DFT results

We ran MACE-MPA-0 (machine-learned potential) on full-Heusler ZrCo2Ga (space group Fm-3m) and found that its heat of formation is -0.4 eV atom⁻¹.

We ran DFT (r2SCAN) on In$_3$Al$_2$P$_3$As$_2$ (space group R3m) (at 1 GPa) and found that its lattice parameter a is 4.087 Å, its unit cell dimension c is 50.24 Å, its density ρ is 4.395 g/cc, its mean nearest-neighbour distance is 2.472 Å, its shortest center-to-vertex distance in the P coordination polyhedron is 2.347 Å and its longest P bond length in the first coordination shell is 2.558 Å.

We ran PET-MAD-S 1.6 (machine-learned potential) on ZnHg$_2$STe$_2$ (space group P3m1) and found that its bulk modulus K is 45 GPa.

We ran hybrid DFT (HSE06) on Nb$_5$Pt (space group C2/m) and found that its calculated band gap E$_g$ is 0.0 eV.

We ran optB88-vdW on BaSr$_2$MgTe$_4$ (space group P2/m) (remark: doubtful) and found that its electron effective mass m* is 0.18 mₑ.

We ran DFT (LDA) on W$_2$MoSe$_6$ (space group P-6m2) and found that its calculated minimum vertical band gap is 1.269 eV.

We ran DFT (LDA) on AuSbO$_2$ (space group C2/m) and found that its m$_h$* (harmonic average over directions) is 1.976 mₑ.

We ran rMS-RPBEl on NdCuSn3 (space group I4mm) (remark: not the ground state) and found that its heat of formation is -0.3 eV atom⁻¹.

When ZnZrF6 (space group P-31c) is calculated with DFT (PBEsol), the Voigt–Reuss–Hill shear modulus is 25.73 GPa, the Hill-averaged Young's modulus is 56.86 GPa, the elastic stiffness constant C$_{11}$ is 41.36 GPa, the elastic stiffness constant C$_{12}$ is 3.28 GPa and the elastic stiffness constant C$_{13}$ is 16.19 GPa.

We ran PET-OMAD-S+D3(BJ) (machine-learned potential) on gallium(II) sulfide (space group R-3m) and found that its cell volume per atom is 20 Å³ per atom. When GaS (P63/mmc) is measured, the volume is 21.57 Å³/atom (diffraction).

We ran r2SCAN+D3(BJ) on tin(IV) selenide (space group R3m) (at 0.5 GPa) and found that its cell volume per atom is 25 Å³ per atom. Measurements on SnSe2 (P-3m1) at ambient pressure find a volume of 25.73 Å³/atom (diffraction).

When Ti$_2$Pt$_3$Ni$_3$ (space group Pmmm) (+0.5% uniaxial deformation along [010]) is calculated with DFT (r2SCAN), the cell volume per atom is 13 Å³ per atom.

We ran vdW-DF-cx on Ge$_4$Sb$_2$S$_7$ (space group R-3m) (-3% uniaxial deformation along [1-100]) (remark: doubtful: the gap is so narrow that the bands may be crossed or inverted) and found that its calculated band gap E$_g$ is 0.1 eV.

When Ga$_3$BiTe$_2$ (space group I4/mmm) is calculated with LAK, the heat of formation is 0.0 eV atom⁻¹.

When SrCaF$_4$ (space group P4/mmm) is calculated with DFT (PBEsol), the cell volume per atom is 15 Å³ per atom.

We ran DFT (PBEsol) on YPt$_5$As (space group P4/mmm) and found that its elastic stiffness constant C$_{33}$ is 297.0 GPa, its elastic stiffness constant C$_{44}$ is 63.56 GPa, its isotropic Poisson ratio (VRH) is 0.349, its longitudinal wave speed c$_L$ in a polycrystal is 4.237 km s⁻¹, its v$_t$ (polycrystal) is 2.040 km s⁻¹ and its Debye temperature from elastic wave velocities is 267.3 K.

We ran r2SCAN+D3(BJ) on C$_{18}$H$_{10}$O$_4$ (space group P-1) and found that its lowest optical-branch frequency at the BZ center (negative for an imaginary mode) is 53.24 cm^-1.

We ran rSCAN on Pb$_2$AlNbO$_6$ (space group Fm-3m) and found that its calculated band gap E$_g$ is 2.9 eV.

We ran evGW0@r2SCAN on InGeS3 (space group C2/m) (at 0.5 GPa) and found that its calculated minimum vertical band gap is 2.345 eV.

We ran DFT (r2SCAN) on Sn3SeTe2 (space group I4/mmm) (at 3 GPa) and found that its calculated band gap E$_g$ is 0.0 eV.

We ran DFT (PBEsol) on Ca$_3$Fe$_2$O$_6$ (space group R-3c) and found that its cell volume per atom is 11 Å³ per atom.

When SnC (space group Fm-3m) is calculated with WC (remark: doubtful: it includes the strain energy of another functional's geometry), the energy relative to the R3m phase is 448.2 meV/atom.

When C$_6$H$_6$N$_4$O$_2$ (space group P-1) ((001) plane strained biaxially by +3%) is calculated with rVV10, the calculated minimum vertical band gap is 2.456 eV.

We ran MACE-MPA-0 (machine-learned potential) on BaZrPb2O6 (space group P4mm) and found that its cell volume per atom is 16 Å³ per atom.